{"formula": "Y2Rh3Ga9", "sg": "Cmcm, No. 63", "xc": "r2SCAN meta-GGA", "calculated band gap [eV]": 0.00}
{"formula": "Sr2AuSb", "sg": "Fm-3m, No. 225", "xc": "r2SCAN+rVV10", "crystallographic density D_x [g/cm^3]": 6.81, "ΔE vs. competing phases [meV per atom]": 14, "cohesive energy [eV per atom]": 3.66}
{"formula": "Ba2Tl3Sn", "sg": "Cm, No. 8", "xc": "r2SCAN meta-GGA", "crystallographic density D_x [g/cm^3]": 8.06, "ΔE vs. competing phases [meV per atom]": 31, "cohesive energy [eV per atom]": 2.80, "D(E_F) [per eV per atom]": 0.51}
{"formula": "ZrIrAl5", "sg": "P4/mmm, No. 123", "xc": "r2SCAN meta-GGA", "formation energy per atom [eV per atom]": -0.70}
{"formula": "SrFe2OS2", "sg": "Pmmn, No. 59", "xc": "r2SCAN meta-GGA", "maximum atomic magnetic moment μ_max [Bohr magnetons]": 2.92, "magnetization [T]": 0.00, "energetic preference for ferromagnetism over the lowest-lying alternative ordering [meV per magnetic atom]": -78, "measured": "ordered moment 3.31 μB (for Fe, 10 K, neutron powder diffraction)"}
{"formula": "LaPdSn", "sg": "Pnma", "case": "(210) surface", "xc": "r2SCAN meta-GGA", "γ_surf [J m⁻²]": 0.95}
{"formula": "Mo2Ni3P", "sg": "P6_3/mmc, No. 194", "xc": "r2SCAN meta-GGA", "remark": "the magnetic order is undecided", "net magnetization [μB/atom]": 0.21}
{"formula": "Ti5N2", "sg": "C2/c, No. 15", "case": "(510)-oriented surface", "xc": "r2SCAN meta-GGA", "E_vac − E_F [eV]": 4.12}